NpRh3 (Pm-3m): theory against experiment

Band gap: lab: 0 eV (a metal, no gap) | calculated: DFT (r2SCAN) 0.00 eV; DFT-PBE 0.00 eV
Volume: lab: 16.41 Å³/atom (diffraction) | calculated: DFT-PBE 16.24 Å³/atom; DFT (r2SCAN) 16.24 Å³/atom